Simulation summary

Crystal	Symmetry	Case	experimental value	Theory	Remark	Result
VTaN	P3̄m1, no. 164	lattice fixed to that of TaNbN	-	r2SCAN	-	density of states within about 0.2 eV of the Fermi level 0.628 states/eV per atom; Drude plasma energy (mean over directions) 4.469 eV; Drude plasma energy (in the basal plane) 4.439 eV; Drude plasma energy (along c) 4.528 eV; resistivity times mean free path, ρλ (mean over directions) 11.55 10⁻¹⁶ Ω m²; resistivity times mean free path, ρλ (in the basal plane) 11.18 10⁻¹⁶ Ω m²
Rh₄CdMg₃Ge₂	Cm, no. 8	-	-	PBEsol	-	volume 16.8 Å³/atom
Be₂Si₂PSb₃	C2, no. 5	-	-	WC	-	volume 22.0 Å³/atom
Rb2LiMoF6	Fm-3m	-	-	PET-OMat-S (machine-learned potential)	without LO-TO splitting	highest zone-center phonon frequency 488 cm-1
Cd2SnSiAs4	I-4	-	-	vdW-DF-C09	-	formation energy -0.07 eV/atom
1T-PtS₂	P3̄m1, no. 164	(101̄0) plane strained biaxially by +1.5%	PtS2 (P-3m1): highest zone-centre phonon = 343 cm⁻¹ (film, Raman)	rVV10	without LO-TO splitting	highest zone-center phonon frequency 315 cm-1
GeS₂	I4̄2d, no. 122	(001) plane strained biaxially by -1.5%	-	LDA	doubtful: it relaxed to a cell whose proportions differ from the given one's by over 8%	energy relative to the unstrained cell 0.473 meV/atom; mean in-plane stress, positive in tension -0.256 GPa
Ca2RhCuN	P4/mmm	-	-	PET-OMat-S (machine-learned potential)	-	shear modulus (Hill average) 40.98 GPa; Young's modulus (Hill average) 103.9 GPa; elastic constant C11 120.7 GPa; elastic constant C12 19.25 GPa; elastic constant C13 38.22 GPa; elastic constant C33 307.6 GPa
RuTa₃	Cmcm, no. 63	-	-	mBEEF	-	volume 16.2 Å³/atom
Na₃SeF	Pm3̄m, no. 221	-	-	SevenNet-l3i5 (machine-learned potential)	-	volume 18.3 Å³/atom
Sr2ScSbO6	I4/m	-	-	r²SCAN+rVV10	-	volume 12.9 Å³/atom
AsTe₂	P3̄m1, no. 164	-	-	LDA	-	calculated band gap 0.00 eV